Computed values

When ordered Zn0.25Cd0.75O [P-43m, cubic] is calculated with HSE06+D3(BJ)-ATM, the calculated widest gap near the Fermi level is 1.202 eV and the calculated gap between filled and empty levels is 1.202 eV. As measured, Zn0.25Cd0.75O (alloy, Fm-3m) has an optical gap of 2.8 eV. We ran PBE0 on ordered W0.5Mo0.5Se2 [P-6m2, hexagonal] and found that its calculated widest gap near the Fermi level is 2.137 eV and its calculated gap between filled and empty levels is 2.137 eV. In experiments on W0.5Mo0.5Se2 (monolayer, P63/mmc), the optical gap is 1.57 eV (monolayer, 300 K, photoluminescence). When a neutral In-on-Ga antisite (site 2 of 3) in InGa3Al2P6 [P3m1] (36-atom cell) is calculated with DFT-HSE06, the calculated widest gap near the Fermi level is 1.851 eV and the calculated gap between filled and empty levels is 1.851 eV. We ran DFT-HSE06 on MgCdSSe [P3m1, trigonal] and found that its calculated widest gap near the Fermi level is 2.782 eV and its calculated gap between filled and empty levels is 2.782 eV. When a neutral Zr interstitial (Zr_i) in t-zirconia (48-atom cell) is calculated with DFT-PBE, the calculated widest gap near the Fermi level is 2.226 eV and the calculated gap between filled and empty levels is 1.206 eV. In experiments on undoped ZrO2 (tetragonal, P42/nmc), the band gap is 5.8 eV. We ran MS2 on TiGeC2 [P63mc] and found that its calculated widest gap near the Fermi level is 1.429 eV and its calculated gap between filled and empty levels is 1.429 eV. We ran revPBE on Pb substituting for Ga in GaAlO3 [R3c] (1 in 8) and found that its calculated widest gap near the Fermi level is 1.715 eV and its calculated gap between filled and empty levels is 0.000 eV. In experiments on GaAlO3 (alloy, R-3c), the band gap is 6.45 eV (film, XPS energy-loss onset). When rock-salt CsCl [Fm-3m] is calculated with revPBE+D3(BJ), the calculated widest gap near the Fermi level is 5.194 eV and the calculated gap between filled and empty levels is 5.194 eV. Experiment gives CsCl (Pm-3m) a band gap of 8.3 eV. We ran DFT-HSE06 on a neutral Pt antisite on the Ti site (Pt_Ti) in ZrTiPt2Sn2 [R3m, rhombohedral] (24-atom cell) and found that its calculated widest gap near the Fermi level is 0.720 eV and its calculated gap between filled and empty levels is 0.080 eV. When Li2SnWO6 [R3, rhombohedral] is calculated with DFT-PBEsol, the calculated widest gap near the Fermi level is 2.778 eV and the calculated gap between filled and empty levels is 2.778 eV. We ran DFT-PBE on a neutral vacant Lu site (Va_Lu) in RbLuO2 [R-3m, rhombohedral] (28-atom cell) and found that its calculated widest gap near the Fermi level is 3.636 eV and its calculated gap between filled and empty levels is 0.000 eV. When a Li dopant on a Ge site (Li_Ge) in ScGeSbTe4 [R3m, rhombohedral] (1 in 4) is calculated with rev-vdW-DF2, the calculated widest gap near the Fermi level is 0.273 eV and the calculated gap between filled and empty levels is 0.000 eV. When CoAl2O4 [Fd-3m] is calculated with DFT-PBEsol, the calculated widest gap near the Fermi level is 0.844 eV and the calculated gap between filled and empty levels is 0.844 eV. In experiments on CoAl2O4 (Fd-3m), the band gap is 3.9 eV (powder, nanostructure, diffuse reflectance). We ran DFT-HSE06 on a neutral Ga-on-Cu antisite in Cu2GaInO4 [P-3m1] (32-atom cell) and found that its calculated widest gap near the Fermi level is 1.063 eV and its calculated gap between filled and empty levels is 1.063 eV. When a neutral vacant Ta site (Va_Ta) in Li2TaNbO6 [R3, rhombohedral] (40-atom cell) is calculated with HSE03, the calculated widest gap near the Fermi level is 1.542 eV, the calculated gap between filled and empty levels is 0.000 eV, the net spin moment of the cell is 5 μB and the largest spin moment on one atom is 0.921 μB. When a neutral Pb vacancy in Pb2SnTiO6 [P4mm] (40-atom cell) is calculated with DFT (LDA), the calculated widest gap near the Fermi level is 1.738 eV and the calculated gap between filled and empty levels is 0.257 eV. When Ba3SrNb2O9 [P-3m1, trigonal] is calculated with DFT-HSE06, the calculated widest gap near the Fermi level is 4.327 eV and the calculated gap between filled and empty levels is 4.327 eV. When a neutral vacant S site (Va_S) in a sheet of tungsten disulfide (36-atom cell) is calculated with DFT-PBE, the calculated widest gap near the Fermi level is 1.299 eV and the calculated gap between filled and empty levels is 1.299 eV. When a vanadium dopant on a Sn site in normal spinel magnesium orthostannate (1 in 4) is calculated with r2SCANh, the calculated widest gap near the Fermi level is 2.866 eV, the calculated gap between filled and empty levels is 0.676 eV, the net spin moment of the cell is 1 μB and the largest spin moment on one atom is 0.933 μB. When O substituting for N (site 2 of 4) in Mg2GeSiN4 [Pc] (1 in 16) is calculated with revTPSS, the calculated widest gap near the Fermi level is 2.601 eV and the calculated gap between filled and empty levels is 0.000 eV. When a Si dopant on an As site (Si_As) in In3P2As [Imm2, orthorhombic] (20% Si) is calculated with DFT-PBEsol, the calculated widest gap near the Fermi level is 0.221 eV and the calculated gap between filled and empty levels is 0.000 eV. When a neutral Hf vacancy in a sheet of HfSSe (36-atom cell) is calculated with DFT-PBEsol, the calculated widest gap near the Fermi level is 0.774 eV and the calculated gap between filled and empty levels is 0.058 eV. When an Al dopant on a Sn site (Al_Sn) in LiNbO3-type zinc metastannate [R3c, rhombohedral] (1 in 8) is calculated with DFT-HSE06, the calculated widest gap near the Fermi level is 2.913 eV, the calculated gap between filled and empty levels is 0.000 eV, the net spin moment of the cell is 1 μB and the largest spin moment on one atom is 0.132 μB. As measured, undoped ZnSnO3 (R3c) has a band gap of 3.4 eV. When a Cd dopant on a Zn site (Cd_Zn) in BeZnO2 [P3m1, trigonal] (1 in 9) is calculated with HSE06@PBE, the calculated widest gap near the Fermi level is 3.692 eV and the calculated gap between filled and empty levels is 3.692 eV. When InGa3Al2N6 [Cm, monoclinic] is calculated with HSE06@PBE, the calculated widest gap near the Fermi level is 2.850 eV and the calculated gap between filled and empty levels is 2.850 eV. We ran DFT-PBE on a Br dopant on an O site (Br_O) (next to 1 Cd and 3 Mg) in MgCdZnO3 [P1, triclinic] (1 in 12) and found that its calculated widest gap near the Fermi level is 0.752 eV and its calculated gap between filled and empty levels is 0.000 eV. We ran PBE0 on a Cd dopant on an Al site (Cd_Al) in ordered Ga0.75Al0.25N [P3m1, trigonal] (under +3% of biaxial strain in the (0001) plane, 1 in 4) (remark: doubtful: the moment doesn't fit the electron count, so bands are partly filled on this k-mesh) and found that its calculated widest gap near the Fermi level is 2.525 eV, its calculated gap between filled and empty levels is 0.000 eV, its net spin moment of the cell is 0.505 μB and its largest spin moment on one atom is 0.118 μB. When Ga0.75Al0.25N (alloy, P63mc) is measured, the band gap is 3.95 eV (film, 106 nm, 300 K, spectroscopic ellipsometry). We ran HSE06@PBE on N substituting for O (next to 2 Ta) in TaNbO5 [Pm] (1 in 20) (remark: doubtful) and found that its calculated widest gap near the Fermi level is 2.108 eV. We ran LAK on a neutral Y-on-Nb antisite in fergusonite YNbO4 [C2/c] (24-atom cell) and found that its calculated widest gap near the Fermi level is 3.245 eV and its calculated gap between filled and empty levels is 0.728 eV. In the lab, undoped YNbO4 (C2/c) shows a band gap of 4.4 eV (transmittance). When a neutral H interstitial defect (H_i) in potassium chromite [C2/m, monoclinic] (32-atom cell) is calculated with HSEsol, the calculated widest gap near the Fermi level is 2.780 eV, the calculated gap between filled and empty levels is 2.780 eV, the net spin moment of the cell is 1 μB and the largest spin moment on one atom is 2.689 μB. We ran DFT-HSE06 on YScGaN3 [P3m1, trigonal] and found that its calculated widest gap near the Fermi level is 1.817 eV and its calculated gap between filled and empty levels is 1.817 eV. When a Cd dopant on a Tl site (Cd_Tl) in a sheet of TlGaSSe (25% Cd) is calculated with DFT-PBE, the calculated widest gap near the Fermi level is 0.605 eV and the calculated gap between filled and empty levels is 0.000 eV.